- fct FePt, +1% uniaxial deformation along [100]: r2SCAN+SOC DOS within ~0.2 eV of EF 0.633 states/eV per atom, largest local spin magnetic moment μ_spin 3.257 μ_B, highest atom-resolved orbital moment mL in absolute value 0.059 μ_B [lab value: FePt (P4/mmm): ordered moment 2.8 μB (for Fe, by neutron diffraction, on a bulk sample)]
- Ca2ZrGeN4 in #10, under 4 GPa pressure: MACE-MPA-0 (machine-learned potential) V/N 12 Å³/atom